Calculated properties

When tetragonal Sc<sub>2</sub>Co in I4/mcm is calculated with DFT-HSE06, the formation energy is -0.06 eV per atom. When Sc2Co (I4/mcm) is measured, the formation enthalpy is -80.2 kJ/mol (give or take 0.02, by direct synthesis calorimetry). When rhombohedral RuTi in R-3m is calculated with DFT-PBEsol, the calculated band gap is 0.00 eV. Experiment gives RuTi (B2, Pm-3m) a band gap of 0 eV (a metal, no gap). When tetragonal ZnCo<sub>2</sub>In in P4/mmm is calculated with DFT (LDA), the volume is 12.6 Å³ per atom. We ran DFT (LDA) on orthorhombic Si<sub>4</sub>CGe<sub>3</sub> in Amm2 (under an applied pressure of 6 GPa) and found that its density of states within about 0.2 eV of the Fermi level is 0.075 states/eV per atom. We ran DFT-r2SCAN on orthorhombic TiRh<sub>2</sub> in Cmmm ((001) plane strained biaxially by +0.5%) and found that its density of states within about 0.2 eV of the Fermi level is 0.653 states/eV per atom, its energy relative to the unstrained cell is 0.779 meV/atom and its mean in-plane stress, positive in tension is 1.633 GPa. When trigonal MgPd<sub>3</sub>Au<sub>2</sub> in P-3m1 is calculated with DFT-r2SCAN (remark: without LO-TO splitting), the highest zone-center phonon frequency is 229 cm⁻¹. When ZrAgGa2 in P4/mmm (at 1.5 GPa) is calculated with DFT-HSE06, the lowest optical phonon at the zone centre (negative if imaginary) is 95.93 cm⁻¹. When orthorhombic NbW<sub>3</sub>Si<sub>8</sub> in Pmmm is calculated with DFT-PBEsol, the lowest optical phonon at the zone centre (negative if imaginary) is 140.7 cm⁻¹, the electron-phonon coupling constant λ is 0.208 and the electrons' mean free path at 300 K is 11.67 nm. When orthorhombic strontium pyrotantalate in Cmcm (shear strain of +3.38% between the [100] and [001] directions) is calculated with RS-DDH, the calculated band gap is 5.13 eV. Experiment gives unstrained Sr2Ta2O7 (Cmcm) a band gap of 4.5 eV. When triclinic LaSeO<sub>3</sub>F in P-1 (-4.5% axial strain along [001] at fixed cross-section) is calculated with G0W0+BSE (remark: doubtful), the binding energy of the lowest direct exciton is 1.641 eV, the energy of the lowest bright exciton is 5.354 eV and the refractive index at 589 nm with excitons is 1.743. We ran r2SCAN+rVV10 on trigonal GeBi<sub>4</sub>Te<sub>7</sub> in P-3m1 (shear strain of +3% between the [1-100] and [0001] directions) (remark: without LO-TO splitting) and found that its highest zone-center phonon frequency is 152 cm⁻¹. When tetragonal In<sub>4</sub>N<sub>2</sub>PAs in I-4 ((001) plane strained biaxially by +1.5%) is calculated with DFT-r2SCAN, the lowest optical phonon at the zone centre (negative if imaginary) is 74.76 cm⁻¹. We ran SOGGA on orthorhombic CsRbSrCaAs<sub>2</sub> in Pmm2 (remark: doubtful) and found that its mean electronic relative permittivity is 6.302 and its long-wavelength refractive index (mean over directions) is 2.510. When orthorhombic PtPd<sub>3</sub>Ge<sub>2</sub>Si<sub>2</sub> in Amm2 (same cell size and shape as PtNi<sub>3</sub>Ge<sub>2</sub>Si<sub>2</sub>) is calculated with LAK, the calculated band gap is 0.00 eV. We ran HSEsol+SOC on monoclinic InAu<sub>2</sub>Sb in Pm (+0.75% uniaxial strain parallel to [010]) (remark: doubtful: it relaxed to a cell whose proportions differ from the given one's by over 8%) and found that its density of states within about 0.2 eV of the Fermi level is 0.334 states/eV per atom, its mean Fermi velocity is 10.00 10⁵ m/s, its energy relative to the unstrained cell is 0.109 meV/atom and its uniaxial stress, positive in tension is 0.216 GPa. We ran DFT-HSE06 on tetragonal BaFeCoP<sub>2</sub> in I-4m2 and found that its elastic constant C33 is 144.1 GPa, its elastic constant C44 is 58.13 GPa, its Poisson's ratio (Hill average) is 0.214, its longitudinal speed of sound in a polycrystal is 5.759 km/s, its transverse speed of sound in a polycrystal is 3.474 km/s and its elastic Debye temperature is 442.5 K. When the rubidium lithium hydride RbLi₂H₃ in Immm is calculated with DFT (LDA) (remark: doubtful: it includes the strain energy of another functional's geometry), the formation energy is -0.42 eV per atom. We ran PET-OMat-S (machine-learned potential) on tetragonal Ta<sub>3</sub>Mo<sub>2</sub> in I4/mmm and found that its formation energy is -0.16 eV per atom. We ran DFT-PBEsol on CsRbCd2As2 in P4mm and found that its bulk modulus is 22 GPa. When hexagonal BiTeF in P6<sub>3</sub>mc ((0001) plane strained biaxially by +1%) is calculated with DFT-r2SCAN, the strain normal to the (0001) plane is -1.313 %. We ran evGW0@r2SCAN on rhombohedral Li<sub>2</sub>MgZnH<sub>6</sub> in R3 (under an applied pressure of 6 GPa) and found that its calculated smallest direct gap is 5.381 eV. When YTeH in P63/mmc is calculated with DFT-PBEsol (remark: without LO-TO splitting), the highest zone-center phonon frequency is 961 cm⁻¹. We ran DFT-HSE06 on orthorhombic Mg<sub>6</sub>CuAl in Amm2 and found that its formation energy is 0.03 eV per atom. When tetragonal MgZrGa<sub>2</sub> in P4/mmm is calculated with DFT-PBEsol (remark: without LO-TO splitting), the highest zone-center phonon frequency is 305 cm⁻¹. When TaRuRhCu in Pmmm is calculated with TM, the density of states within about 0.2 eV of the Fermi level is 0.922 states/eV per atom and the mean Fermi velocity is 2.702 10⁵ m/s. When orthorhombic zinc orthostannate in Cmmm is calculated with rigid-ion Morse (force field) (remark: without LO-TO splitting), the highest zone-center phonon frequency is 765 cm⁻¹. In the lab, Zn2SnO4 (inverse spinel, Fd-3m) shows a highest zone-centre phonon of 667 cm⁻¹ (ceramic, 300 K, Raman spectroscopy). We ran DFT-PBEsol on tetragonal Cs<sub>2</sub>Mg<sub>2</sub>PAs in P4mm (remark: doubtful) and found that its mean electronic relative permittivity is 7.109, its mean lattice thermal conductivity at 300 K is 2.115 W/(m K), its lattice thermal conductivity across the c axis at 300 K is 2.779 W/(m K), its lattice thermal conductivity along the c axis at 300 K is 0.787 W/(m K), its mean lattice thermal conductivity at 300 K with a single isotope of each element is 2.134 W/(m K) and its long-wavelength refractive index (mean over directions) is 2.666. When tetragonal Cd<sub>5</sub>ZnO<sub>6</sub> in P-4m2 is calculated with DFT-r2SCAN, the highest zone-centre vibration of the computed cell is 584.6 cm⁻¹. We ran DFT-PBEsol on hexagonal ZrPdIn in P6<sub>3</sub>/mmc and found that its bulk modulus is 133 GPa. We ran GFN1-xTB (tight binding) on trigonal Ge<sub>3</sub>Si<sub>2</sub>C in P3m1 and found that its bulk modulus is 86 GPa. We ran MS2 on Ba2CdO3 in Immm and found that its calculated smallest direct gap is 2.124 eV. When Li3LuSc2Te6 in P-31m is calculated with DFT-r2SCAN, the mean electronic relative permittivity is 8.918 and the long-wavelength refractive index (mean over directions) is 2.986.